Q: What does r2SCAN-L give for Al₂S₃ [I4₁md]?
A: The volume is 23.6 Å³/atom.

Task: estimate the r²SCAN result for Sc6Si2GeSe3 [C2/m].
Answer: volume 20.7 Å³/atom

Task: estimate the GFN1-xTB (tight binding) result for In₃Ga₂AlN₆ [P3m1].
Answer: volume 15.0 Å³/atom

Q: What does LAK give for Sc₂ZnAl [Fm-3m]?
A: The volume is 19.5 Å³/atom.

Q: What does GGA-PBEsol give for CuHg2GaS4 [I-42m]?
A: The volume is 21.6 Å³/atom.

Q: What does HSE06 give for CoAuNi [I4mm] (remark: doubtful: the cell isn't fully relaxed)?
A: The volume is 14.0 Å³/atom.

Task: estimate the PET-OMAD-S (machine-learned potential) result for Pt₅AuIn₂ [I4/mmm].
Answer: volume 16.1 Å³/atom

Task: estimate the r2SCAN+SOC result for ordered Ta₀.₅Nb₀.₅W₀.₅Mo₀.₅ [P4mm].
Answer: volume 16.7 Å³/atom

Q: What does PET-OMAD-S+D3(BJ) (machine-learned potential) give for TiCl4 [I-42m]?
A: The volume is 27.0 Å³/atom.
Experiment gives TiCl4 (P21/c) a volume of 29.62 Å³/atom (150 K, diffraction).

Q: What does r²SCAN give for LaScIn₂O₆ [R-3] (+0.8% uniaxial strain parallel to [11-20])?
A: The volume is 15.2 Å³/atom.

Q: What does HSE06 give for arsenopyrite-type IrN₂ (+1.5% uniaxial strain parallel to [100])?
A: The volume is 9.1 Å³/atom.

Task: estimate the LDA result for Mg₂Cu₃Ge [R-3m].
Answer: volume 14.0 Å³/atom

Task: estimate the r2SCAN+rVV10 result for AuCu [Pm-3m].
Answer: volume 14.3 Å³/atom
Measurements on AuCu (P4/mmm) find a volume of 14.39 Å³/atom (diffraction).

Q: What does PET-OMAD-S (machine-learned potential) give for ZrZn2Ga [I4/mmm]?
A: The volume is 16.5 Å³/atom.

Task: estimate the HSE06 result for ZnSiO₃ ilmenite (-1.5% uniaxial strain parallel to [1-100]).
Answer: volume 8.9 Å³/atom
In the lab, unstrained ZnSiO3 (C2/c) shows a volume of 11.05 Å³/atom (diffraction).

Q: What does WC give for rock salt SrO ((110) in-plane biaxial strain of +1.2%)?
A: The volume is 17.1 Å³/atom.
Measurements on unstrained SrO (Fm-3m) find a volume of 17.01 Å³/atom (diffraction).

Q: What does r2SCAN+SOC give for tetragonal CsO₂ [I4/mmm]?
A: The volume is 23.0 Å³/atom.
Experimentally, it has a volume of 24.55 Å³/atom (diffraction).

Q: What does rSCAN give for Rb₂ZnGeSe₄ [I-42m]?
A: The volume is 28.4 Å³/atom.

Q: What does r²SCAN give for LuZrTi₂P₂ [I4mm]?
A: The volume is 17.1 Å³/atom.

Task: estimate the vdW-DF-C09 result for BaMgIn₃ [I-4m2] ((001) in-plane biaxial strain of -1%).
Answer: volume 28.5 Å³/atom

Q: What does MACE-MPA-0 (machine-learned potential) give for Hf₄ZnC₂S [P-6m2]?
A: The volume is 15.8 Å³/atom.

Q: What does MS1 give for CsAgHgSe₂ [I-4m2]?
A: The volume is 29.8 Å³/atom.

Q: What does GGA-PBEsol give for CsLiO [P4/nmm]?
A: The volume is 17.9 Å³/atom.

Q: What does AM05 give for BaMgPd₂In₂ [P-3m1]?
A: The volume is 24.0 Å³/atom.